First-principles data

Within PBEsol, CoPt2Ni5 in I4/mmm, no. 139 (+0.75% uniaxial deformation along [001]) is found to have a cell volume per atom of 12 Å³ per atom. Within BEEF-vdW, In5N2P2Sb in R3m, no. 160 is found to have a cell volume per atom of 24 Å³ per atom. Within PET-OMat-S (machine-learned potential), TaNb3As2P2 in C2, no. 5 ((001) biaxial strain, ε = +4.5%) is found to have a cell volume per atom of 18 Å³ per atom. TiFe2Al in P4/mmm, no. 123 ((100) biaxial strain, ε = -2.25%) was studied in vdW-DF2, where its cell volume per atom equals 13 Å³ per atom. UCoSn5 in P4/mmm, no. 123 was studied in r2SCAN (remark: doubtful), where its cell volume per atom equals 23 Å³ per atom. AuCuNiSn in Ama2 was studied in r2SCAN, where its cell volume per atom equals 15 Å³ per atom. Within PET-OMAD-S (machine-learned potential), CaMg2S3 in C2/m, no. 12 is found to have a cell volume per atom of 19 Å³ per atom. CB4Cl6O in R3m, no. 160 (at 1.5 GPa) was studied in r2SCAN+D3(BJ), where its cell volume per atom equals 19 Å³ per atom. Experiment gives CB4Cl6O (R3m) at ambient pressure a volume of 22.69 Å³/atom (292 K, diffraction). Within PBEsol, ordered Cd0.5Mg0.5Se in Cmc2_1, no. 36 is found to have a cell volume per atom of 25 Å³ per atom. MgZnSe2 in P3m1 was studied in r2SCAN, where its cell volume per atom equals 24 Å³ per atom. Within SevenNet-l3i5 (machine-learned potential), CuZr in Cm, no. 8 (-3% uniaxial deformation along [001]) is found to have a cell volume per atom of 18 Å³ per atom. Cu3Ag6In2 in C2/m, no. 12 was studied in PBEsol, where its cell volume per atom equals 16 Å³ per atom.